Calculated properties

Experimentally, LaPd2Al3 (P6/mmm) has a volume of 18.51 Å³/atom (diffraction).
Q: What does PBEsol give for LaPd2Al3 (space group P6/mmm)?
A: The volume is 18 Å³/atom.

Q: What does r2SCAN give for NaLa2TaO6 (space group I4/m)?
A: The density ρ is 7.13 g/cc, the decomposition energy (negative if stable) is 82 meV atom⁻¹ and the cohesive energy of the solid is 6.66 eV per atom.

Task: estimate the r²SCAN+U result for Ca2Fe3O8 (space group P-1).
Answer: magnetic moment 0.0 Bohr magnetons per atom

Task: estimate the r²SCAN+rVV10 result for Rb4N5(N3)I2 (space group Pmm2).
Answer: density ρ 3.38 g/cc and cohesive energy of the solid 3.72 eV per atom

Task: estimate the HSEsol result for thallium gallium ditelluride (space group I4/mcm).
Answer: magnetic moment 0.0 Bohr magnetons per atom

Q: What does r²SCAN+rVV10 give for KCuSe (space group R-3c)?
A: The ΔHf is -0.7 eV per atom.

Q: What does HSE06 give for Cd2SiS4 (space group I-42m)?
A: The calculated min. direct gap is 3.67 eV.

Q: What does r²SCAN+U give for LiVMoO6 (space group P2)?
A: The volume is 20 Å³/atom.

Q: What does PBE give for DyNi4B4 (space group R-3m) (NSP calculation)?
A: The ΔHf is -0.5 eV per atom.

Task: estimate the HSE06+D3 result for Be2TiSe4 (space group I-42m).
Answer: magnetic moment 0.0 Bohr magnetons per atom

Task: estimate the r²SCAN+U result for CoSnF7 (space group Cmcm).
Answer: maximum magnetic moment on an individual atom 2.99 μB, magnetisation μ0M 0.00 T and FM stabilisation energy against the most favourable competing order -9 meV per magnetic atom

Task: estimate the HSE06 result for Lu2NCl3 (space group P21/m).
Answer: volume 23 Å³/atom

Task: estimate the r2SCAN result for ZnIrF6 (space group R-3).
Answer: ΔHf -2.0 eV per atom

Q: What does HSE06 give for Na3VO2(HIO6)·5H2O (space group P-1)?
A: The calculated min. direct gap is 4.57 eV.

Q: What does HSE06 give for Cs3P7 (space group R3c)?
A: The calculated min. direct gap is 2.97 eV.

When SrTeO3 (C2) is measured, the volume is 17.89 Å³/atom (295 K, diffraction).
Task: estimate the r2SCAN result for strontium tellurite (space group P2_1/c).
Answer: volume 17 Å³/atom

Task: estimate the r²SCAN+rVV10 result for BaSm2Te4 (space group Pnma).
Answer: rigidity modulus 20 GPa and elastic modulus 52 GPa

Q: What does r²SCAN+U give for ZnCoCr4O8 (space group F-43m)?
A: The density ρ is 5.27 g/cc and the decomposition energy (negative if stable) is 0 meV atom⁻¹.

Task: estimate the r²SCAN+D4 result for (PHI3)(PO2I2) (space group P1).
Answer: ΔHf -0.5 eV per atom

Q: What does DD-r²SCANH with spin-orbit coupling give for HfTi2O6 (space group P-31m)?
A: The calculated band gap Eg is 4.7 eV.

Task: estimate the r²SCAN+U result for dimanganese silicate (space group Imma).
Answer: magnetic moment 0.0 Bohr magnetons per atom

Experiment gives LaPO4 (P21/c) an optical gap of 8.0 eV (host exciton creation energy near 10 K).
Task: estimate the r2SCAN result for hexagonal lanthanum(III) phosphate.
Answer: calculated band gap Eg 5.6 eV

Q: What does r²SCAN+U give for KV3O5 (space group P2_1)?
A: The calculated band gap Eg is 1.2 eV.

Q: What does r2SCAN give for RbMnFeS3 (space group Ama2)?
A: The magnetic moment is 0.0 Bohr magnetons per atom.